Computed values

formula  symmetry  case  functional  result  expt.
Li3N  P6/mmm  +0.5% uniaxial strain along [0001]  GGA-PBEsol  V/N 10.9 Å³/atom  unstrained Li3N (P6/mmm): volume = 11.36 Å³/atom (diffraction)
BaCd2P2  P-3m1, trigonal  (0001)-plane biaxial strain: -1.6%  r²SCAN+D3(BJ)  computed band gap 1.14 eV  unstrained BaCd2P2 (P-3m1): band gap = 1.46 eV (powder, photoluminescence)
WAg  Pm-3m, cubic  -  DFT-LDA  V/N 15.7 Å³/atom  -
hcp thallium  -  -  PET-OMat-S (machine-learned potential)  shear modulus (VRH average) 2.49 GPa; VRH-averaged elastic modulus E 7.26 GPa; c11 30.39 GPa; c12 26.40 GPa; c13 25.84 GPa; c33 36.60 GPa  shear modulus = 2.7 GPa, Young's modulus = 8 GPa (hcp), C11 = 40.8 GPa (single crystal, 300 K, ultrasonic pulse-echo), C12 = 36.6 GPa (hexagonal, single crystal, 298 K), C13 = 29 GPa (hexagonal, single crystal, 298 K, adiabatic), C33 = 52.8 GPa (hexagonal, single crystal, 298 K, adiabatic)